{"compound": "HfN₄RuTi₂", "space_group": "P4mm", "method": "DFT (PBEsol)", "lowest zone-center optical phonon frequency (negative if imaginary) [cm^-1]": -99.85}
{"compound": "As₃MoTaW", "space_group": "P3m1", "method": "DFT (r2SCAN)", "bulk elastic modulus [GPa]": 196}
{"compound": "Ge₂Sn", "space_group": "I4₁/amd", "method": "PET-OMAD-S (machine-learned potential)", "atomic volume [Å³ per atom]": 26.6}
{"compound": "Al₂As₂GaN", "space_group": "I4̄m2", "method": "PET-OMAD-S (machine-learned potential)", "formation energy [eV per atom]": -0.46}
{"compound": "CNNbW", "space_group": "P3m1", "method": "DFT (r2SCAN)", "in-plane ρ0 × λ (⊥ c) [10⁻¹⁶ Ω m²]": 21.12, "out-of-plane (c-axis) ρλ product [10⁻¹⁶ Ω m²]": 22.09}
{"compound": "wurtzite MgTe", "method": "PW91", "harmonic mean of the directional hole effective masses [m₀]": 0.460}
{"compound": "CSi", "space_group": "Imm2", "method": "DFT (PBEsol)", "remark": "without LO-TO splitting", "highest optical phonon frequency at Γ [cm^-1]": 917, "lab value": "CSi (3C (zinc blende), F-43m): highest zone-centre phonon = 797.5 cm⁻¹ (292 K, FTIR reflectance)"}
{"compound": "zinc-blende BeS", "space_group": "F-43m", "method": "DFT (PBE)", "atomic volume [Å³ per atom]": 14.5}
{"compound": "ordered Hf₀.₅Ti₀.₅C", "space_group": "P4/mmm", "method": "DFT (PBEsol)", "crystallographic density Dx [g/cc]": 9.315, "mean distance to the closest neighbouring atom [angstrom]": 2.229, "mean Ti–neighbor distance (6 nearest neighbors) [angstrom]": 2.235, "mean Hf–neighbor distance (6 nearest neighbors) [angstrom]": 2.235}
{"compound": "MgO₂Sr", "space_group": "P4/mmm", "method": "GLLB-SC", "calculated energy gap [eV]": 4.91}
{"compound": "beta-brass (CuZn)", "space_group": "Pm3̄m", "system": "+1% (111) biaxial strain", "method": "DFT (r2SCAN)", "atomic volume [Å³ per atom]": 12.6, "lab value": "unstrained CuZn (Pm-3m): volume = 12.77 Å³/atom (diffraction)"}
{"compound": "ordered Rb₀.₂₅K₀.₇₅F", "space_group": "Pm3̄m", "method": "rSCAN", "formation energy [eV per atom]": -2.88}
{"compound": "Al₂RhTi", "space_group": "P6̄m2", "method": "DFT (r2SCAN)", "formation energy [eV per atom]": -0.55}
{"compound": "CdH₂O₂", "space_group": "P3̄m1", "system": "+2% biaxial strain in (0001), no Poisson relaxation", "method": "PBE+D3(BJ)", "mean distance to the closest neighbouring atom [angstrom]": 1.245}
{"compound": "alpha-BeO₄S", "method": "PET-OMat-S (machine-learned potential)", "elastic modulus C44 [GPa]": 45.52, "Poisson's ratio (Voigt–Reuss–Hill average)": 0.092, "longitudinal wave speed cL in a polycrystal [km s⁻¹]": 6.006, "isotropic aggregate VS [km s⁻¹]": 4.027, "ΘD (elastic) [K]": 567.2}
{"compound": "NiRu", "space_group": "R-3m", "system": "on the lattice of NiCu", "method": "optB88-vdW", "density of electronic states g(E) within roughly 0.2 eV on either side of the Fermi level [states/eV per atom]": 1.152, "mean magnitude of the group velocity on the Fermi surface [10⁵ m/s]": 4.060, "highest spin magnetic moment among all atomic sites [μ_B]": 0.000}
{"compound": "TaMo", "space_group": "Pm-3m", "system": "on the lattice of WMo", "method": "EAM (force field)", "remark": "without LO-TO splitting", "highest optical phonon frequency at Γ [cm^-1]": 193}
{"compound": "ordered AlAs₀.₅Sb₀.₅", "space_group": "P4̄m2", "method": "PET-OMat-S (machine-learned potential)", "remark": "doubtful", "average κL at 300 K [W/(m K)]": 36.38, "κ_lat ⊥ c at 300 K [W/(m K)]": 38.29, "phonon thermal conductivity along the c-axis at 300 K [W/(m K)]": 32.55, "κl,avg (300 K, no isotope scattering) [W/(m K)]": 36.99}
{"compound": "zinc-blende CdS", "space_group": "F-43m", "method": "DFT (r2SCAN)", "calculated direct band gap [eV]": 1.435, "lab value": "band gap = 2.53 eV (zincblende, 0 K, direct)"}
{"compound": "B2 MgAg", "space_group": "Pm-3m", "system": "+4.5% biaxial strain in the (001) plane", "method": "PET-MAD-S 1.6 (machine-learned potential)", "atomic volume [Å³ per atom]": 18.6, "lab value": "unstrained MgAg (Pm-3m): volume = 18.16 Å³/atom (diffraction)"}
{"compound": "FeSi-type RuSi", "method": "hybrid DFT (HSE06)", "calculated energy gap [eV]": 0.76, "lab value": "band gap = 0.26 eV (electrical transport)"}
{"compound": "scheelite-type CaMoO₄", "space_group": "I4₁/a", "method": "PET-OMAD-S (machine-learned potential)", "Voigt–Reuss–Hill shear modulus [GPa]": 35.17, "Hill Young's modulus EH [GPa]": 92.19, "elastic modulus C11 [GPa]": 140.9, "elastic modulus C12 [GPa]": 66.16, "elastic modulus C13 [GPa]": 49.28, "elastic modulus C33 [GPa]": 124.1, "lab value": "shear modulus = 40 GPa, Young's modulus = 103 GPa, C11 = 144 GPa (powellite, single crystal, 298 K), C12 = 65 GPa (powellite, single crystal, 298 K), C13 = 44.8 GPa (single crystal, 293 K), C33 = 125.86 GPa (single crystal)"}
{"compound": "fcc Pd", "method": "EAM (force field)", "atomic volume [Å³ per atom]": 14.7, "lab value": "volume = 14.71 Å³/atom (diffraction)"}
{"compound": "SrGaSiH", "space_group": "P3m1", "method": "DFT (PBEsol)", "Voigt–Reuss–Hill shear modulus [GPa]": 45.20, "Hill Young's modulus EH [GPa]": 106.7, "elastic modulus C11 [GPa]": 154.0, "elastic modulus C12 [GPa]": 35.87, "elastic modulus C13 [GPa]": 24.52}
{"compound": "ordered Ba₀.₅Sr₀.₅Pd₂As₂", "space_group": "Cmmm", "method": "DFT (r2SCAN)", "density of electronic states g(E) within roughly 0.4 eV on either side of the Fermi level [states/eV per atom]": 0.424}
{"compound": "C₃V₂Zr", "space_group": "I4/mmm", "method": "DFT (PBEsol)", "in-plane ρ0 × λ (⊥ c) [10⁻¹⁶ Ω m²]": 8.911, "out-of-plane (c-axis) ρλ product [10⁻¹⁶ Ω m²]": 8.289, "Poisson's ratio (Voigt–Reuss–Hill average)": 0.223, "longitudinal wave speed cL in a polycrystal [km s⁻¹]": 9.089, "isotropic aggregate VS [km s⁻¹]": 5.430, "ΘD (elastic) [K]": 825.6}
{"compound": "CsCl-type CaPd", "method": "DFT (r2SCAN)", "density of electronic states g(E) within roughly 0.2 eV on either side of the Fermi level [states/eV per atom]": 0.343, "mean magnitude of the group velocity on the Fermi surface [10⁵ m/s]": 7.054, "Voigt–Reuss–Hill shear modulus [GPa]": 21.74, "Hill Young's modulus EH [GPa]": 58.29, "elastic modulus C11 [GPa]": 82.02, "elastic modulus C12 [GPa]": 50.53}
{"compound": "MgZnO2", "space_group": "R-3m", "system": "+4.5% biaxial strain in the (0001) plane", "method": "PBEsol on HSE06 bands+SOC", "electron mobility averaged over all directions at 300 K [cm² V⁻¹ s⁻¹]": 220.4, "mean electron mobility in the plane of strain at 300 K [cm² V⁻¹ s⁻¹]": 215.8, "mobility of electrons along the normal to the strained plane at T = 300 K [cm² V⁻¹ s⁻¹]": 229.7}
{"compound": "rock-salt SrTe", "space_group": "Fm3̄m", "method": "DFT (PBEsol)", "remark": "without LO-TO splitting", "highest optical phonon frequency at Γ [cm^-1]": 120}
{"compound": "full-Heusler GeLiPd₂", "system": "-2% [001] uniaxial strain", "method": "DFT (PBEsol)", "crystallographic density Dx [g/cc]": 9.044, "mean distance to the closest neighbouring atom [angstrom]": 2.594, "smallest first-neighbour distance of germanium [angstrom]": 2.594, "longest Ge–neighbour distance in the first coordination sphere [angstrom]": 2.594, "mean transverse strain ε_trans [%]": 1.030}
{"compound": "hexagonal La₂O₂S", "system": "+1.5% (0001) biaxial strain", "method": "DFT (r2SCAN)", "calculated direct band gap [eV]": 3.663}
{"compound": "cubic double perovskite Ba₂MgO₆W", "method": "DFT (PBEsol)", "atomic volume [Å³ per atom]": 13.2, "lab value": "volume = 13.35 Å³/atom (diffraction)"}